First-principles data

## Cu2WO4 (copper tungsten oxide) in Cmc21
r2SCAN+U results
formation enthalpy: -1.48 eV per atom

## SiSe2 in P-4m2
HSE06+D3 results
formation enthalpy: -0.45 eV per atom
experiment: SiSe2 (Ibam): formation enthalpy -180 kJ/mol (298 K, thermochemical tables)

## HgIn14Se14 (mercury indium selenide) in R3
r2SCAN+rVV10 results
formation enthalpy: -0.58 eV per atom

## Na2Ti6O11 (sodium titanium oxide) in C2/m
r²SCAN results
formation enthalpy: -3.00 eV per atom

## Zn7Ge(SH)8Cl8 in P1
r²SCAN results
formation enthalpy: -0.77 eV per atom

## Pt3Cu4Be16Ge (platinum copper beryllium germanide) in R3m
r²SCAN results
formation enthalpy: -0.31 eV per atom

## Mg2Nb2O7 (magnesium niobium oxide) in P1, no spin
r2SCANh results
formation enthalpy: -2.96 eV per atom

## K5As4 (potassium arsenide) in P21/c
r2SCAN+rVV10 results
formation enthalpy: -0.47 eV per atom
experiment: K5As4 (C2/m): formation enthalpy -452.7 kJ/mol, or -0.5213 eV/atom (298 K)

## Cu-Au-Al compound CuAu6Al2 in Fmmm
r²SCAN results
formation enthalpy: -0.24 eV per atom

## Bi23MoAs8Te24 in Cm
r2SCAN+rVV10 results
formation enthalpy: -0.11 eV per atom

## Cd3TeS2 in Fdd2
r2SCAN+rVV10 results
formation enthalpy: -0.67 eV per atom

## CsPb26Se26Br in Fm-3m
HSEsol results
formation enthalpy: -0.62 eV per atom

## Ba2AgO3 (barium silver oxide) in Immm
r2SCAN+rVV10 results
formation enthalpy: -2.11 eV per atom

## anti-CdCl2-type Cs2O
HSE06+D3 results
formation enthalpy: -1.08 eV per atom
experiment: formation enthalpy -82.7 kcal/mol (298 K)

## Sr3GeSe4 in I-43m
r2SCAN+rVV10 results
formation enthalpy: -1.77 eV per atom

## Cu3Ge (copper germanide) in I4/mmm
r²SCAN results
formation enthalpy: 0.04 eV per atom

## Sb16HF47 in Cm, no spin
optB86b-vdW results
formation enthalpy: -2.34 eV per atom

## FePt4Ga2 in Ibam
r²SCAN results
formation enthalpy: -0.45 eV per atom

## Ta2AlB2 (tantalum aluminum boride) in Pmmn
r²SCAN results
formation enthalpy: -0.69 eV per atom

## Li2Zr9C6O6 in C2/m
r²SCAN results
formation enthalpy: -2.00 eV per atom

## Zr3Se2 (zirconium selenide) in I4/mmm
r2SCAN+rVV10 results
formation enthalpy: -1.23 eV per atom

## Si7B5C7 in Cm
r²SCAN results
formation enthalpy: -0.15 eV per atom

## MgZn2O3 (magnesium zinc oxide) in P63mc
r²SCAN results
formation enthalpy: -2.05 eV per atom

## LiCoH3 (lithium cobalt hydride) in Pm-3m
r²SCAN results
formation enthalpy: -0.24 eV per atom